According to VASP (PBEsol with hybrid band edges), GaAs, doped with 10^20.1 cm⁻³ Be, grown at 900 °C with anion share 0.56 (remark: in holes, at the solubility limit) has a log10 of the doping limit per cm³ of 20.16. At the Quantum ESPRESSO (PBE, equivalent core) level, the NH-bridged silicon dimer functionalized with HO (left) and OH (right) shows a O 1s shift of -0.29 eV, a N 1s shift of -0.55 eV, a Si 2p shift of the left atom of 1.40 eV and a Si 2p shift of the right atom of 1.67 eV. According to a learned potential, on a structure that the potential relaxed and DFT didn't, Zr2Ir3Ga (R-3m, rhombohedral) has a volume by a learned potential, on a structure that it relaxed and DFT didn't of 16.40 Å³ per atom, a formation energy by a learned potential, on a structure that it relaxed and DFT didn't of -0.805 eV per atom and an energy above rivals by a learned potential, on a structure that it relaxed and DFT didn't of 63 meV per atom. According to r²SCAN, ordered Mg0.6Zn0.4F2 (C2/m, monoclinic) has a formation energy of -3.32 eV per atom. At the r2SCAN+rVV10 level, the (001) surface of ScSeCl (Pmmn) shows a surface energy of 0.12 J/m². At the DD-r2SCANH with spin-orbit coupling level, Tl2TiF6 (P-3m1) shows a computed band gap of 6.64 eV. According to r²SCAN, the (01-12) Li2Ac3Rh7 surface (R-3m, rhombohedral) has a work function of 3.25 eV. At the r2SCAN+rVV10 level, cubic Rb2HfI6 shows a density of 4.89 g/cm³, an energy above competing phases of 8 meV/atom and a cohesive energy of 3.28 eV/atom. At the r²SCAN level, PrCuGa3 (I4mm, tetragonal) shows a density of 7.39 g/cm³, an energy above competing phases of -37 meV/atom and a states at Fermi level of 0.29 per eV per atom. At the r2SCAN+rVV10 level, Ac3Th6C7 (P-3m1) shows a volume of 22.9 Å³ per atom. According to r2SCAN+rVV10, against HSE06's band edges, Li_Zn in TlZnCl3 (Pnma, orthorhombic) has a dopant's acceptor level above the valence-band top of 0.99 eV and a defect's deepest level, from the nearer band edge of 0.99 eV. According to r²SCAN, GaN: GaN with 1 Si added and 2 Ga removed, in charge state −2, structure 03f986 has an energy from the start of -0.63 eV. At the DFT code (PBE, five facets) level, the NiZn (B2) structure at a richness in zinc of 1 shows a share of {100} facets of 23.4 %, a share of the leading facets of 76.6 %, a spread of the work function of 280 meV and a mean surface stress of 1.80 N/m. According to r2SCAN+rVV10, the (100) SrLaSe3 surface (P21/c, monoclinic) (differently terminated) has a surface energy of 0.50 J/m². At the r²SCAN level, GdNi2B2C (gadolinium nickel borocarbide) (I4/mmm, tetragonal) shows a density of 7.84 g/cm³, an energy above competing phases of -29 meV/atom, a cohesive energy of 6.08 eV/atom and a states at Fermi level of 0.41 per eV per atom. At the r²SCAN level, AcOF (actinium oxyfluoride) (F-43m, cubic) shows a depth of the self-trapped hole's level of 2.27 eV, a hole self-trapping energy of 0.88 eV and a hole hopping barrier of 0.32 eV. At the r2SCAN+rVV10, averaged at 300 K level, PbThSi2O8 (I-4m2, tetragonal) shows a mean hole mass of 1.78 mₑ. At the r²SCAN level, Th3Ge2 (P4/mbm, tetragonal) shows a magnetic moment of 0.00 μB per atom. According to our DFT code (PBEsol), Cu: the Cu(100) surface with 2 Cu and 1 Si added, structure 0d7b65 has an energy from the start of -0.32 eV. At the PBEsol level, Li2BeSiO4 (lithium beryllium silicate) (I-4, tetragonal) shows a volume of 8.8 Å³ per atom. Measurements on Li2BeSiO4 (Pc) find a volume of 8.88 Å³/atom (diffraction). According to r²SCAN, KZn4P3 (R-3m) has a density of 4.10 g/cm³, an energy above competing phases of -8 meV/atom and a cohesive energy of 2.52 eV/atom. At the vdW-DF-cx level, hexagonal InGaO3 shows a density of 6.64 g/cm³ and an energy above competing phases of -4 meV/atom. At the r²SCAN level, Gd2Co2I (P-6m2, hexagonal) (remark: the magnetic order is undecided) shows a magnetic moment of 0.00 μB per atom. At the HSE06 level, TlAs4O6Br (P6/mmm, hexagonal) shows a computed band gap of 4.32 eV.